Calculated properties

Experimentally, CoNi (alloy, Fm-3m) has an ordered moment of 1.8 μB (for Co, neutron diffuse scattering).
Task: estimate the LDA (VWN) result for CoNi in P4/mmm (3 + 3 superlattice).
Answer: DOS within ~0.4 eV of EF 1.310 states/eV per atom, spin polarization near EF -52.69 % and maximum local spin moment 1.636 Bohr magnetons

Task: estimate the r2SCAN result for rhombohedral V3Cr3Au2 in R-3 ((2+2) SL).
Answer: DOS within ~0.4 eV of EF 1.202 states/eV per atom